PBEsol run on Ni3Ag2Cu3In4 (P3m1) finished: lattice parameter a = 4.366 angstrom, c = 10.96 angstrom, density ρ = 9.565 g/cm3, mean nearest-neighbour distance = 2.579 angstrom
PBE run on LaCr12C6 (R-3m) finished: lattice parameter a = 9.485 angstrom, c = 7.690 angstrom
rev-vdW-DF2 run on Sc2Ge2Te5 (P-3m1), -1% [1-100] uniaxial strain finished: lattice parameter a = 4.140 angstrom, c = 17.10 angstrom, density ρ = 5.676 g/cm3, mean nearest-neighbour distance = 2.909 angstrom, min. Te–1NN distance = 2.837 angstrom, distance from Te to its farthest first-shell neighbor = 3.066 angstrom
PBEsol run on CeYCo6B4 (P6/mmm) finished: lattice parameter a = 4.956 angstrom, c = 5.980 angstrom, density ρ = 8.171 g/cm3, mean nearest-neighbour distance = 2.201 angstrom
PBE run on ZnWO4 (P2/c), -2% biaxial strain in the (100) plane finished: lattice parameter a = 4.830 angstrom, cell length b = 5.702 angstrom, c = 4.879 angstrom, density ρ = 7.743 g/cm3, mean nearest-neighbour distance = 1.887 angstrom, min. W–1NN distance = 1.811 angstrom; vs lab value: ZnWO4 (monoclinic wolframite, P2/c): a = 4.684, b = 5.71, c = 4.922 Å (powder, diffraction, on the paper's own axes); unstrained ZnWO4 (sanmartinite, P2/c): density 7.872 g/cm³ (X-ray density)
PBE run on FeCo6Pt7 (P4/mmm), biaxially strained by -1.5% in the (001) plane finished: lattice parameter a = 2.659 angstrom, c = 26.56 angstrom, density ρ = 15.69 g/cm3, mean nearest-neighbour distance = 2.659 angstrom, min. Fe–1NN distance = 2.659 angstrom, distance from Fe to its farthest first-shell neighbor = 2.698 angstrom
PBEsol run on ZrTiPd2Sn2 (P-4m2) finished: lattice parameter a = 4.400 angstrom, c = 6.224 angstrom, density ρ = 8.123 g/cm3, mean nearest-neighbour distance = 2.686 angstrom, min. Zr–1NN distance = 2.721 angstrom, distance from Zr to its farthest first-shell neighbor = 2.721 angstrom
PBE run on copper indium telluride (I-42d), biaxially strained by +0.75% in the (110) plane finished: lattice parameter a = 6.301 angstrom, c = 12.73 angstrom, density ρ = 5.697 g/cm3, mean nearest-neighbour distance = 2.678 angstrom, min. Te–1NN distance = 2.615 angstrom, distance from Te to its farthest first-shell neighbor = 2.874 angstrom; vs lab value: unstrained CuInTe2 (I-42d): a = 6.196, c = 12.416 Å (powder XRD); unstrained CuInTe2 (chalcopyrite, I-42d): density 6.1 g/cm³
PBE run on IrPt4Al7 (P2/m), under 8 GPa finished: lattice parameter a = 5.117 angstrom, cell length b = 4.229 angstrom, c = 9.397 angstrom, density ρ = 9.752 g/cm3, mean nearest-neighbour distance = 2.465 angstrom, min. Pt–1NN distance = 2.431 angstrom
PBE run on SiGe (Cm) finished: lattice parameter a = 13.15 angstrom, cell length b = 3.971 angstrom, c = 5.607 angstrom, density ρ = 3.785 g/cm3, mean nearest-neighbour distance = 2.403 angstrom, cell angle beta (conventional cell) = 115.2 °
PBEsol run on InAl3NAs3 (Cm), biaxially strained by +2% in the (001) plane finished: lattice parameter a = 7.934 angstrom, cell length b = 7.874 angstrom, c = 6.506 angstrom, density ρ = 4.421 g/cm3, mean nearest-neighbour distance = 2.175 angstrom, min. As–1NN distance = 2.444 angstrom
PBE+D3(BJ) run on 3R-molybdenum disulfide, biaxially strained by +0.75% in the (0001) plane finished: lattice parameter a = 3.176 angstrom, c = 17.89 angstrom, density ρ = 5.104 g/cm3, mean nearest-neighbour distance = 2.404 angstrom, min. S–1NN distance = 2.404 angstrom, distance from S to its farthest first-shell neighbor = 2.405 angstrom; vs lab value: unstrained MoS2 (3R, R3m): density 5.0098 g/cm³ (single crystal); unstrained MoS2 (molybdenite-3R, R3m): a = 3.16, c = 18.45 Å
rev-vdW-DF2 run on CdGe2SiTe5 (P3m1) finished: lattice parameter a = 4.134 angstrom, c = 16.45 angstrom, density ρ = 6.298 g/cm3, mean nearest-neighbour distance = 2.884 angstrom, min. Si–1NN distance = 2.782 angstrom, distance from Si to its farthest first-shell neighbor = 3.017 angstrom
PBE+D3(BJ) run on SnSSe (P21/m) finished: lattice parameter a = 5.921 angstrom, cell length b = 3.757 angstrom, c = 6.492 angstrom, density ρ = 5.283 g/cm3, mean nearest-neighbour distance = 2.632 angstrom, cell angle beta (conventional cell) = 90.56 °
r2SCAN run on LaHfNO2 (Pmma) finished: lattice parameter a = 5.942 angstrom, cell length b = 3.978 angstrom, c = 5.974 angstrom, density ρ = 8.547 g/cm3, mean nearest-neighbour distance = 2.152 angstrom, minimum nearest-neighbour distance for Hf = 2.041 angstrom
PBEsol run on In3GaP3As (R3m) finished: lattice parameter a = 4.115 angstrom, c = 40.47 angstrom, density ρ = 4.885 g/cm3, mean nearest-neighbour distance = 2.488 angstrom, min. P–1NN distance = 2.356 angstrom, distance from P to its farthest first-shell neighbor = 2.547 angstrom
PBE run on La2ScAl3O9 (Cmmm), under 8 GPa finished: lattice parameter a = 5.270 angstrom, cell length b = 15.74 angstrom, c = 3.721 angstrom, density ρ = 5.894 g/cm3, mean nearest-neighbour distance = 1.996 angstrom, min. Sc–1NN distance = 2.506 angstrom
r2SCAN run on SnWO5 (Cc), -1% [010] uniaxial strain finished: lattice parameter a = 13.06 angstrom, cell length b = 4.800 angstrom, c = 5.547 angstrom, density ρ = 7.574 g/cm3, mean nearest-neighbour distance = 1.874 angstrom, min. Sn–1NN distance = 1.942 angstrom
r2SCAN run on KAg3Se2 (C2/m), biaxially strained by +3% in the (010) plane finished: lattice parameter a = 17.03 angstrom, cell length b = 4.280 angstrom, c = 9.139 angstrom, density ρ = 5.736 g/cm3, mean nearest-neighbour distance = 2.778 angstrom, min. Ag–1NN distance = 2.614 angstrom; vs lab value: KAg3Se2 (C2/m): a = 16.61, b = 4.384, c = 8.759 Å (crystal structure determination, on the paper's own axes)
PBEsol run on anatase-type zirconia, biaxially strained by -1% in the (001) plane finished: lattice parameter a = 3.961 angstrom, c = 10.80 angstrom, density ρ = 4.828 g/cm3, mean nearest-neighbour distance = 2.054 angstrom, min. Zr–1NN distance = 2.054 angstrom, distance from Zr to its farthest first-shell neighbor = 2.157 angstrom; vs lab value: unstrained ZrO2 (phase not stated): density 5.76 g/cm³
PBE run on bcc aluminum, under 2 GPa finished: lattice parameter a = 3.206 angstrom, density ρ = 2.720 g/cm3, mean nearest-neighbour distance = 2.776 angstrom, average Al-site bond length (8 nearest neighbors) = 2.776 angstrom; vs lab value: Al (fcc, Fm-3m) at ambient pressure: density 2.7 g/cm³
rev-vdW-DF2 run on W2MoSnS8 (P-6m2) finished: lattice parameter a = 3.273 angstrom, c = 24.54 angstrom, density ρ = 6.118 g/cm3, mean nearest-neighbour distance = 2.460 angstrom
PBE run on Bi2Sb2SeTe2S3, two-dimensional crystal finished: lattice parameter a = 4.134 angstrom, cell length b = 7.131 angstrom, mean nearest-neighbour distance = 2.801 angstrom, out-of-plane distance between the outermost atoms = 7.478 angstrom
PBE+D3(BJ) run on ordered In0.25Ga0.75Se (Cm), +0.75% [100] uniaxial strain finished: lattice parameter a = 16.39 angstrom, cell length b = 3.834 angstrom, c = 6.652 angstrom, density ρ = 5.136 g/cm3, mean nearest-neighbour distance = 2.498 angstrom, min. In–1NN distance = 2.589 angstrom
PBEsol run on Hf2TiSiO8 (I-4m2) finished: lattice parameter a = 6.671 angstrom, c = 6.154 angstrom, density ρ = 6.801 g/cm3, mean nearest-neighbour distance = 1.780 angstrom
PBEsol run on face-centered cubic hafnium finished: lattice parameter a = 4.413 angstrom, density ρ = 13.79 g/cm3, mean nearest-neighbour distance = 3.121 angstrom; vs lab value: Hf (hcp, P63/mmc): density 13.29 g/cm³ (293 K)
PBEsol run on VTa2NbO8 (Cmmm) finished: lattice parameter a = 6.732 angstrom, cell length b = 6.800 angstrom, c = 5.955 angstrom, density ρ = 7.721 g/cm3, mean nearest-neighbour distance = 2.006 angstrom, min. Ta–1NN distance = 1.998 angstrom
PBE run on Zr2Ti4NbN7 (R-3m), under 12 GPa finished: lattice parameter a = 3.053 angstrom, c = 52.42 angstrom, density ρ = 6.652 g/cm3, mean nearest-neighbour distance = 2.148 angstrom, min. Zr–1NN distance = 2.221 angstrom, distance from Zr to its farthest first-shell neighbor = 2.231 angstrom
rVV10 run on BiNiSe3 (C2/m), under 4.5 GPa (remark: doubtful) finished: lattice parameter a = 6.856 angstrom
PBE run on Tb5Mn15B4 (P4/mmm) finished: lattice parameter a = 4.134 angstrom, c = 20.43 angstrom
PBE run on Ni21Sn2P6 (Fm-3m) finished: lattice parameter a = 11.10 angstrom; vs lab value: a = 11.117 Å (T2, C6Cr23 type, powder, X-ray diffraction)
PBEsol run on SnSi3O8 (C2), +3% uniaxial strain along [010] finished: lattice parameter a = 7.223 angstrom, cell length b = 7.391 angstrom, c = 7.239 angstrom, density ρ = 2.844 g/cm3, mean nearest-neighbour distance = 1.651 angstrom, min. O–1NN distance = 1.617 angstrom